We ran DFT (PBE) on Sr₂TiPbO₆ [No. 38] (lattice fixed to that of Ba₂TiPbO₆) and found that its calculated minimum direct band gap is 1.362 eV.
We ran rSCAN on SnBiSbTe₄ [No. 160] and found that its calculated minimum direct band gap is 0.425 eV.
We ran r2SCAN+D3(BJ) on a 2D sheet of ZnCl₂ (in-plane ε_xx = ε_yy = -2%) and found that its calculated minimum direct band gap is 5.507 eV.
Measurements on SrTiO3 (perovskite, Pm-3m) find a smallest direct gap of 3.75 eV (ellipsometry). We ran HSEsol on SrTiO₃ [No. 99] and found that its calculated minimum direct band gap is 3.594 eV.
We ran DFT-LDA on a 2D sheet of SnPtS₄ and found that its calculated minimum direct band gap is 1.637 eV.
Experiment gives unstrained CrSi2 (P6222) a smallest direct gap of 0.67 eV (optical absorption). We ran rSCAN on C40 CrSi₂ (-2.4% [0001] uniaxial strain) and found that its calculated minimum direct band gap is 0.699 eV.
As measured, Zn0.8Mg0.2O (alloy, Fm-3m) has a smallest direct gap of 4.73 eV (film, abstract says band gap). When MgZn₄O₅ [No. 166] (-1% (0001) biaxial strain) is calculated with DFT-LDA, the calculated minimum direct band gap is 1.332 eV.
We ran GW (G₀W₀@PBEsol) on In₃GaSe₃S [No. 156] and found that its calculated minimum direct band gap is 1.073 eV.